First-principles data

We ran DFT-r2SCAN on InGa2Al2N5 in R3m, #160 and found that its electron effective mass m* is 0.21 m_e.
When TlScTe2 in R-3m, #166 is calculated with DFT-PBE, the density ρ is 6.511 g/cm³, the average nearest-neighbor distance is 3.089 Å, the unit-cell parameter a is 4.272 Å, the unit cell dimension c is 24.43 Å and the ⟨dNN⟩ (Sc site, 6-fold coordination) is 2.966 Å. Experiment gives it a = 4.213, c = 24.099 Å (powder).
When Mo4SSe7 in P3m1, #156 ((0001)-plane biaxial strain: +1%) is calculated with DFT (LDA), the theoretical Eg^dir is 0.990 eV.
When WMoSe4 in P-3m1 is calculated with DFT (LDA), the harmonic average of the effective mass of holes over crystal directions is 1.016 m_e.
When TiCo in Pm-3m is calculated with DFT-PBE (remark: doubtful), the density of states N(E) averaged over approximately EF ± 0.2 eV is 1.457 states/eV per atom and the average Fermi velocity is 2.989 10⁵ m/s.
When Ga5AlN6 in Cm, #8 (at 7.5 gigapascals) is calculated with DFT-PBE, the theoretical Eg^dir is 2.326 eV.
When AlVRe2 in F-43m, #216 ([001] axis strained uniaxially by +1.5%) is calculated with DFT-PBE (remark: doubtful: it includes the strain energy of another functional's geometry), the total energy per atom referenced to zero strain is -0.340 meV per atom.
When In6GaSbAs6 in R3m, #160 is calculated with DFT-PBEsol, the formation energy from the elements is -0.19 eV/atom.
When cubic Mg2Si is calculated with PET-OMAD-S (machine-learned potential), the cell volume per atom is 21.1 Å^3/atom. Experimentally, it has a volume of 21.22 Å³/atom (diffraction).
When L12 FeNi3 in Pm-3m, #221 is calculated with DFT-r2SCAN, the frequency of the lowest Γ-point optical mode (negative values denote imaginary frequencies) is 212.0 cm-1.
We ran EAM (force field) on W2Mo5 in C2/m, #12 ([001] axis strained uniaxially by -1%) and found that its cell volume per atom is 15.7 Å^3/atom.
When HfMoO5 in C2/m, #12 ([100] axis strained uniaxially by -1.6%) is calculated with DFT-PBE, the cell volume per atom is 14.6 Å^3/atom.